{"compound": "yttrium oxyiodide (YOI)", "space_group": "Pnma", "method": "r2SCAN+rVV10", "modulus of elasticity in shear [GPa]": 25, "elastic modulus [GPa]": 63}
{"compound": "orthorhombic zirconium(IV) nitride", "method": "r²SCAN", "volume [A^3/atom]": 12.4, "observed": "Zr3N4 (I-43d): volume 10.94 Å³/atom (diffraction)"}
{"compound": "Co3ZnSi2", "space_group": "P4/mmm", "method": "r²SCAN", "ρ [g/cm^3]": 7.66, "ΔE vs. competing phases [meV atom⁻¹]": 22, "atomisation energy per atom [eV atom⁻¹]": 4.48, "DOS(E_F) [per eV per atom]": 0.30}
{"compound": "Cd2AsBr", "space_group": "I-42d", "method": "HSE06+D3", "ΔH_f [eV atom⁻¹]": -0.36}
{"compound": "BaBi2", "space_group": "Cmcm", "method": "r2SCAN+rVV10", "theoretical bandgap [eV]": 0.00}
{"compound": "Gd2Si2O7", "space_group": "P21/c", "system": "temperature: 300", "method": "Boltzmann equation in PET-OMat, on a structure that the potential relaxed and DFT didn't", "off-diagonal share of the lattice thermal conductivity at room temperature in an MLIP-based BTE calculation [%]": 7.34, "MLIP-BTE ratio of four-phonon to total scattering for heat-conducting modes at room temperature [%]": 10.1, "thermal-conductivity-weighted median phonon mean free path at room temperature from the BTE with a machine-learning interatomic potential [nm]": 26.4, "κ_L along a at room temperature (MLIP, BTE) [W m⁻¹ K⁻¹]": 4.66, "BTE-calculated LTC along the b axis at room temperature using a machine-learning force field (MLFF) [W m⁻¹ K⁻¹]": 3.32, "κ_L,c(300 K) from MLIP + phonon BTE [W m⁻¹ K⁻¹]": 4.04}
{"compound": "hexagonal InGaO3", "space_group": "P63/mmc", "method": "PBEsol, with the gap widened to HSE06's", "electronic dielectric constant with a scissor shift to the HSE06 band gap": 4.0, "static dielectric constant ε_0 with a scissor correction to the HSE06 gap": 12.4}
{"compound": "MgBe3Te4", "space_group": "P-4m2", "method": "r2SCAN+rVV10", "volume [A^3/atom]": 25.0}